First-principles data

Within GGA-PBEsol, Cu₂Ni₂Ru in C2/m is found to have a DOS near E_F (about ±0.2 eV) of 1.140 states/eV per atom, a spin polarization near the Fermi level of -19.71 % and a maximum local spin moment of 0.925 μB.
An atomically thin sheet of SnSSe was studied in r²SCAN, where its min. optical phonon freq. at Γ (imag. as negative) equals 69.61 cm^-1.
Within PET-OMat-S (machine-learned potential), AlB₂N₃ in P3m1 (remark: doubtful: it includes the strain energy of another functional's geometry) is found to have an E_f of -0.6 eV/atom.
SnNaHBr₂ in P4/mmm was studied in GGA-PBE, where its calculated energy gap equals 0.0 eV.
MnCs₂As₂O₇ in Cc was studied in PBE+U, where its maximum local spin moment equals 4.610 μB.
In₂MgSiO₆ in I4/m was studied in HSE, where its calculated lowest direct bandgap equals 2.298 eV.
Within r²SCAN, TaTi₂HfO₈ in Imm2 is found to have a net spin moment of 0.1 μB/atom.
Within PBE+U, VFeP2O8 in P21/m is found to have an a-axis length of 4.908 Å, a lattice parameter b of 5.901 Å, a cell parameter along the c axis of 10.04 Å and a β angle of the conventional unit cell of 90.30 degrees.
Al₂Te₃ in P-3m1 (+2.4% strain along [11-20], no Poisson relaxation) was studied in LDA, where its calculated energy gap equals 0.0 eV. When unstrained Al2Te3 (phase not stated) is measured, the band gap is 2.4 eV.
Within SevenNet-l3i5 (machine-learned potential), Al₃In₂CuO₈ in Cm (-1.6% (001) biaxial strain) is found to have a V/N of 11 Å³ per atom.
GaN (+2% biaxial (0001) strain at constant perpendicular cell length) was studied in GFN1-xTB (tight binding), where its elastic strain energy equals 7.361 meV/atom and its mean in-plane stress σ_∥ (positive = tensile) equals 4.315 GPa.
Within Stillinger-Weber (force field), CdZnS2 in P3m1 (-3.6% uniaxial strain along [0001], other dimensions held) is found to have an elastic strain energy of 14.12 meV/atom and a longitudinal stress in uniaxial tension (+) or compression (−) of -6.016 GPa.
Within HSE06@PBE, a sheet of Mo2SeS3 (+2.4% uniaxial strain along a shortest lattice vector, other dimensions held) is found to have a calculated energy gap of 2.1 eV.
Within GGA-PBEsol, ZnAgLaAs₂ in P3m1 (sheared by +1.8% between the [1-100] and [0001] axes) is found to have an elastic strain energy of -0.165 meV/atom and a tangential stress of -0.106 GPa.
Sc3GaSi in Pm-3m was studied in PET-OMAD-S (machine-learned potential), where its V/N equals 24 Å³ per atom.
Within LDA, ScLaTe₃ in P3m1 is found to have a conduction-band effective mass of 1.77 m_e.
Within r²SCAN, fluorite-type Ga₂Pt in Fm-3m (+1.6% biaxial (001) strain at constant perpendicular cell length) (remark: without LO-TO splitting) is found to have a maximum zone-center phonon frequency (no LO-TO splitting) of 159 cm^-1.
GaIn₃P₃Sb in Pm (+0.5% uniaxial deformation along [010]) was studied in GGA-PBEsol, where its first-shell P bond distance (max.) equals 2.646 Å and its average strain perpendicular to the loading direction equals -0.130 %.
cubic BP was studied in GFN1-xTB (tight binding), where its compression modulus equals 163 GPa. When BP (F-43m) is measured, the bulk modulus is 172 GPa.
SnZnO₂ in P4mm was studied in MACE-MPA-0 (machine-learned potential) (remark: doubtful: it includes the strain energy of another functional's geometry), where its E_f equals -1.2 eV/atom.
AgMo in R-3m (with the lattice vectors of MoCu) was studied in GGA-PBE, where its DOS near E_F (about ±0.2 eV) equals 0.651 states/eV per atom and its mean carrier speed at the Fermi energy equals 6.702 10⁵ m/s.
Within GGA-PBEsol, Fe6PtCo in P4/mmm (-1.5% biaxial strain in the (110) plane) is found to have a V/N of 12 Å³ per atom.
Within r²SCAN, Zr₂CoNaF₁₁ in C2/m is found to have a net spin moment of 0.2 μB/atom.
An atomically thin sheet of CdSe was studied in HSEsol, where its calculated energy gap equals 2.1 eV.
Within GGA-PBE, Hf₂W₂S₇Se in Pm (with the lattice vectors of W₂Mo₂S₇Se) is found to have a DOS near E_F (about ±0.4 eV) of 0.487 states/eV per atom.
AlSc₂N₃ in C2/m was studied in PET-OMAD-S (machine-learned potential), where its min. optical phonon freq. at Γ (imag. as negative) equals 103.4 cm^-1.
Within PBE+D3(BJ), MoWS₄ in P-6m2 (+0.75% (0001) biaxial strain) (remark: without LO-TO splitting) is found to have a maximum zone-center phonon frequency (no LO-TO splitting) of 463 cm^-1.
Within SevenNet-0 (machine-learned potential), PdCoSi₂ in P2₁ is found to have a V/N of 13 Å³ per atom.
BaPCl in I4mm was studied in optB88-vdW, where its min. optical phonon freq. at Γ (imag. as negative) equals -76.38 cm^-1.
Within r2SCAN+rVV10, SnTiTl₄F₁₂ in P-3m1 is found to have a directional harmonic mean hole mass ⟨1/m_h*⟩⁻¹ of 1.679 m_e.
Within PBE0@PBE, a sheet of AlN is found to have a calculated lowest direct bandgap of 5.593 eV.
Within GGA-PBE, an atomically thin sheet of GaIn₃Se₄ (uniaxial strain ε_yy = +1.2%, y in-plane and ⊥ shortest lattice vector) is found to have an a-axis length of 3.989 Å, a lattice parameter b of 7.027 Å, a mean nearest-neighbour distance of 2.612 Å, a separation of the outermost nuclei along the surface normal of 5.336 Å, a minimum first-shell coordination distance d_min of Se of 2.520 Å and a first-shell Se bond distance (max.) of 2.712 Å.